Computed values

r²SCANh run on Li2O (Fm-3m), on the r2SCAN structure finished: calculated least direct gap = 7.05 eV
RPBE run on Cs1 S2 Sb1 (P21/c) finished: calculated least direct gap = 2.05 eV
r²SCAN0 run on As1 Cs3 Nb2 Se11 (Cc), using the r2SCAN-rVV10 relaxed structure finished: calculated least direct gap = 2.87 eV
G0W0 from r²SCAN run on cubic BaSnO3 (Pm-3m), r2SCAN-optimized structure finished: calculated least direct gap = 3.43 eV; vs measured: smallest direct gap = 3.57 eV (cubic perovskite, single crystal, 300 K, STEM-EELS)